cristobalite-type BAsO4
functional: r2SCAN
ordinary index of refraction n_o (E ⊥ c): 1.684
n (E ∥ c): 1.700
lab value: refractive index = 1.681 (at 589 nm, in the basal plane), refractive index = 1.69 (at 589 nm, along c)

Zn3Ti2O7 (Cmc21)
functional: r2SCAN
n (E ∥ a): 2.374
refractive index n_b (E ∥ b): 2.403
n (E ∥ c): 2.411

MoSe2 (P-6m2)
functional: r2SCAN and r2SCAN+rVV10
ordinary index of refraction n_o (E ⊥ c): 3.931
n (E ∥ c): 2.409
lab value: MoSe2 (P63/mmc): refractive index = 4.22; MoSe2 (layered, uniaxial, P63/mmc): refractive index = 4.21 (at 1550 nm, in the basal plane, spectroscopic ellipsometry)

MoO3 (Pna2_1)
functional: r2SCAN
n (E ∥ a): 2.087
refractive index n_b (E ∥ b): 2.219
n (E ∥ c): 2.573
lab value: MoO3 (Pnma): refractive index = 2.3